MgZn4S5 (Imm2)
functional: MACE-MPA-0 (machine-learned potential)
volume: 20.8 Å³/atom

nitratine (NaNO3) (R-3c), Hg substituting for Na, 1 in 8
functional: SCAN
remark: doubtful: it includes the strain energy of another functional's geometry
substitution energy: 4.74 eV

Bi$_3$SbTe$_6$, neutral antisite Sb on the Bi sublattice (site 3 of 3) in a sheet, 20 atoms/cell
functional: PBE
height between the outermost atoms: 7.496 Å
mean outward shift of the defect site's first shell of neighbours: -0.056 Å
largest shift of a host atom: 0.082 Å

Ba2NbTiO6 (P4/mmm)
functional: vdW-DF-cx
density of states within about 0.4 eV of the Fermi level: 0.200 states/eV per atom

orthorhombic Li$_2$NiO$_2$, neutral Li vacancy, 45-atom cell, chemical potentials of the pure elements
functional: AM05
remark: doubtful: it includes the strain energy of another functional's geometry
formation energy: 2.30 eV

Ba$_4$Sr, (100) slab, roughly 11 Å in thickness, corresponding to a {210} face of the cubic parent
functional: PBEsol
lattice constant a: 4.852 Å
lattice constant b: 10.82 Å
mean distance to the nearest neighbour: 4.136 Å
height between the outermost atoms: 9.635 Å

TaNbO$_5$ (P2$_1$/m), (010) surface plane, thickness t = 7.7 Å
functional: r2SCAN
remark: doubtful: it includes the strain energy of another functional's geometry
surface energy: 0.71 J/m2

defect chalcopyrite CdAl2Te4 (I-4)
functional: PBE
mean electronic relative permittivity: 7.987
long-wavelength refractive index (mean over directions): 2.826

CdZrNi$_2$In (Cmmm)
functional: PBEsol
remark: doubtful: the average over energy may be far from the value at the Fermi level itself, and can even change the other way
density of states within about 0.4 eV of the Fermi level: 0.610 states/eV per atom

TiMoS$_4$ (P$\bar{6}$m2)
functional: PBE+D3(BJ)
lattice constant a: 3.218 Å
lattice constant c: 11.88 Å

Cd$_2$AsPO$_6$, two-dimensional (2D) nanosheet
functional: PBE+SOC
remark: doubtful
electron affinity: 6.06 eV

Cd$_2$Zn$_6$SeS$_5$Te$_2$ (Cmm2)
functional: Stillinger-Weber (force field)
volume: 23.6 Å³/atom

β-Ge$_3$N$_4$, Si dopant on a Ge site, substituted fraction x = 1/12
functional: PBE
lattice constant a: 8.082 Å
lattice constant c: 3.097 Å
mean distance from the doped site to its 4 nearest neighbours: 1.761 Å
change in volume per atom: -1.495 %

Cd$_4$Zn$_4$STe$_7$ (P1), neutral Cd vacancy (site 3 of 4), 32 atoms/cell
functional: PBE
mean outward shift of the defect site's first shell of neighbours: -0.200 Å
largest shift of a host atom: 0.707 Å

Lu$_2$TaNbO$_8$ (P2)
functional: MACE-MPA-0 (machine-learned potential)
volume: 12.1 Å³/atom

MgZnO$_2$ (R$\bar{3}$m), neutral O vacancy, -3% equibiaxial strain in (0001) ∥ cubic {111}, supercell size: 28 atoms, pure elemental reservoirs
functional: PBEsol
formation energy: 5.11 eV

InGaAl4As6 (P2), S at the As position (S_As) (next to 4 Al), substitution level 1/12
functional: PBE0
calculated widest gap near the Fermi level: 1.688 eV
calculated gap between filled and empty levels: 0.000 eV

MgZn$_5$O$_6$ (P$\bar{3}$m1)
functional: vdW-DF
formation energy: -1.77 eV/atom

Cs$_2$Se$_3$ (Cmc2$_1$)
functional: MACE-MPA-0 (machine-learned potential)
volume: 41.5 Å³/atom
experiment: volume = 37.86 Å³/atom (diffraction)

BeTiCTe (R3m), (11$\bar{2}$0) surface plane, thickness t = 5.0 Å
functional: PBEsol
remark: doubtful: the cells may differ in a second way, such as a distortion that only some of them made, so their differences needn't come from the stated change
electron affinity: 4.10 eV

HfTiGe2Si2 (C2), (100) surface, 8.8 Å film
functional: PBE
mean distance to the nearest neighbour: 2.607 Å
distance between the film's outermost nuclei: 6.767 Å
shortest distance between two atoms: 2.573 Å

LiPdAgIn (F-43m)
functional: PBEsol
density of states within about 0.2 eV of the Fermi level: 0.328 states/eV per atom
mean Fermi velocity: 10.62 10⁵ m/s
shear modulus (Hill average): 21.53 GPa
Young's modulus (Hill average): 60.20 GPa
elastic constant C11: 102.6 GPa
elastic constant C12: 96.76 GPa

Al$_3$NPAs (Imm2)
functional: PBEsol
formation energy: -0.58 eV/atom

6R-CaSi$_2$, La dopant on a Ca site, substituted fraction x = 1/8
functional: r2SCAN
substitution energy: -0.29 eV

TiTaSi2 (P-6m2), (010) surface, 4.4 Å film
functional: vdW-DF-cx
calculated band gap: 0.00 eV

Ba$_2$Ni$_5$Ge$_4$ (C2/m), (100) surface plane, thickness t = 10.8 Å
functional: WC
work function: 2.51 eV

TaMo$_3$S$_6$Te$_2$ (P$\bar{6}$m2), Sb dopant on a Te site, substituted fraction x = 1/6
functional: PBE+D3(BJ)
density of states within about 0.4 eV of the Fermi level: 0.276 states/eV per atom

Nb$_5$V$_2$ (C2/m), (100) surface plane, thickness t = 9.3 Å
functional: r2SCAN
remark: doubtful: it includes the strain energy of another functional's geometry
surface energy: 2.28 J/m2

InGaSe$_2$ (P6$_3$mc)
functional: optB88-vdW
mean electron effective mass: 0.07 m_e

CdGeCl6 (R3), sheet, 1 layer
functional: HSE06@PBE
calculated smallest direct gap: 3.894 eV

CsRbZn$_2$Br$_6$ (P$\bar{6}$m2)
functional: PET-OMat-S (machine-learned potential)
formation energy: -1.36 eV/atom

HfTi$_2$N$_3$ (Immm), (001) surface plane, thickness t = 18.3 Å
functional: PBEsol
work function: 3.33 eV